Calculated properties

formula  symmetry  system  measured  method  remark  atomic volume [A^3/atom]
LiAgCO3  P1, No. 1  P1 order with 67% unlike pairs  -  MACE-MPA-0 (machine-learned potential)  doubtful: it relaxed to a cell whose proportions differ from the given one's by over 8%  13.4
Ba2YCu3O8  P4/mmm, No. 123  -1% biaxial strain in the (001) plane  -  PBE  -  12.5
BiTiAl2O6  R3, No. 146  -  -  PBE  -  10.6
cotunnite-type PbF2  -  +0.5% biaxial strain in the (010) plane  unstrained PbF2 (Pnma): volume 16.01 Å³/atom (diffraction)  PBEsol  -  15.9
NaLiY2Te4  Cm, No. 8  -  -  PBEsol  -  28.8
PbSnSeTe  R3m  -2.4% biaxial strain in the (0001) plane  -  PET-OMat-S (machine-learned potential)  -  31.1
PbGe  P63mc, No. 186  -  -  PET-MAD-S 1.6 (machine-learned potential)  -  32.2
HfW3C2  P63/mmc, No. 194  +1% biaxial strain in the (0001) plane  -  vdW-DF-cx  -  13.4
Ti2SiGe  P2/m, No. 10  +3% biaxial strain in the (001) plane  -  PET-OMAD-S (machine-learned potential)  -  15.4
Co3NiSi8  C2/m, No. 12  -1% uniaxial strain along [100]  -  PET-OMat-S (machine-learned potential)  -  12.8
TiRuO3  R3c  -  -  PBEsol  -  10.0
YSc4InN6  Cm, No. 8  -  -  PBEsol  -  11.9